Compound, Space group, System, expt., Functional, Remark, Computed E_gap [eV]
Hf5NbC6, C2/m, -, -, TPSS, -, 0.00
TiHfNbN3, P3m1, on the lattice of TiTaNbN3, -, DFT-r2SCAN, -, 0.00
SbBr3, C2/m, -0.8% uniaxial strain along [100], -, PBE+D3(BJ), -, 2.18
ordered AlP0.8As0.2, R3m, -, -, DFT-PBEsol, -, 1.17
rutile HfO2, P42/mnm, -, HfO2 (amorphous): band gap 5.7 eV (electron energy loss spectroscopy), GW (G₀W₀@PBE), -, 5.48
SnSbF, P-6m2, at 4 GPa, -, PBE+D3(BJ), -, 0.00
ScIn2AlN4, P3m1, on the lattice of ScIn2GaN4, -, PBEsol0, -, 2.52
MgPbO2, Amm2, -, -, rev-vdW-DF2, -, 0.77
PbNb2O6, R3, -0.5% biaxial strain in the (0001) plane, -, HSE06@PBE, -, 4.58
CoNiAl2, Cmmm, -, -, PW91, -, 0.00
PtPdSi2, P21/m, "-3% biaxial strain in the (010) plane, other dimensions held", -, DFT-PBE, -, 0.00
CrO3, Ama2, +2% uniaxial strain along [100], unstrained CrO3 (Ama2): band gap 2.0 eV, PBE+D3(BJ), -, 1.96
ordered Mg0.25Cd0.75Te, P3m1, +3% uniaxial strain along [11-20], -, LAK, -, 1.51
Cu2O, Pn-3m, +0.75% biaxial strain in the (001) plane, "unstrained Cu2O (cubic, Pn-3m): band gap 2.17 eV (298 K)", BLYP, -, 0.47
Bi4Te3SSe2, Pm, -2% uniaxial strain along [001], -, PBE+D3(BJ), -, 0.46
MnTi2SnO6, R3, -1% biaxial strain in the (0001) plane, -, DFT (LDA), -, 1.17
ordered Zn0.25Cd0.75O, P-43m, +2.25% uniaxial strain along [001], "unstrained Zn0.25Cd0.75O (alloy, Fm-3m): optical gap 2.8 eV", DFT-r2SCAN, -, 0.16
Cs3BiSbI9, P3m1, -, -, HSE06@PBE, -, 2.31
InBAs2, P3m1, -, -, HSE03, -, 0.00
ordered Sn0.25Si0.25Ge0.5, I-42d, +1.5% biaxial strain in the (001) plane, -, DFT-PBEsol, doubtful: the gap is so narrow that the bands may be crossed or inverted, 0.14
ScGa2AlN4, P-42m, -, -, GW (G₀W₀@PBE), -, 3.67
Zn3TeO6, R3, -, -, HSE06@PBE, -, 3.06
YScN2, C2/m, -, -, DFT-PBE, -, 0.00
BaCdAsF, P4/nmm, +3% uniaxial strain along [001], -, GW (G₀W₀@PBE), -, 1.70
Ca2SbTaO6, I4/m, -, -, HSE06@PBE, -, 2.52
InGa2AlSb4, Cm, at 4.5 GPa, -, DFT (LDA), -, 0.24
InGaSeTe, Ima2, -, -, DFT-HSE06, -, 0.92
Ge3Si3N8, C2, -1% biaxial strain in the (100) plane, -, HSE06@PBE, -, 4.52
ordered In0.5Ga0.5N, P3m1, "-1.5% uniaxial strain along [11-20], other dimensions held", "In0.5Ga0.5N (alloy, wurtzite, P63mc): band gap 1.75 eV (film, 295 K, optical absorption)", LAK, -, 1.02
Ga5AlN6, P3m1, -, -, DFT-HSE06, -, 3.50
WMoSe2Te2, P3m1, -0.8% uniaxial strain along [1-100], -, DFT-HSE06, -, 0.83
B3P2As, I-4m2, -1% uniaxial strain along [100], -, HSE06@PBE, -, 1.76